Simulation summary

Calculations on ThPt6B2 (thorium platinum boride) [P6/mmm, hexagonal] with r2SCAN meta-GGA yield a volume of 17 Å³/atom.
With r2SCAN meta-GGA, we obtain for NiRhGaGe (nickel rhodium gallium germanide) [R3, rhombohedral] a volume of 13 Å³/atom.
With r2SCAN meta-GGA, we obtain for LiAuF6 (lithium hexafluoroaurate) [R-3, rhombohedral] a volume of 12 Å³/atom.
Calculations on Y3Cu2Al7 [R-3m] with r2SCAN meta-GGA yield a volume of 18 Å³/atom.
Calculations on beta-lead(II) oxide with HSE06+D3 yield a volume of 18 Å³/atom. When PbO (Pbcm) is measured, the volume is 19.22 Å³/atom (diffraction).
With DFT (PBEsol), we obtain for SrSm2S2F4 [C2/m, monoclinic] a volume of 17 Å³/atom.
With r2SCAN meta-GGA, we obtain for ThRe2B2 [Fddd] a volume of 16 Å³/atom.
Calculations on intermetallic ZrSn2 [Fddd, orthorhombic] with r2SCAN meta-GGA yield a volume of 23 Å³/atom.
With r2SCAN+rVV10, we obtain for EuScSb (europium scandium antimonide) [I4/mmm, tetragonal] a volume of 28 Å³/atom.
Calculations on intermetallic Re2Pd2Ag [P-3m1, trigonal] with BEEF-vdW yield a volume of 16 Å³/atom.
Calculations on UGaSi (uranium gallium silicide) [Imma, orthorhombic] with r2SCAN meta-GGA yield a volume of 20 Å³/atom.
Calculations on Bi2CuFeO6 (bismuth copper iron oxide) [R3, rhombohedral] with r2SCAN meta-GGA yield a volume of 12 Å³/atom.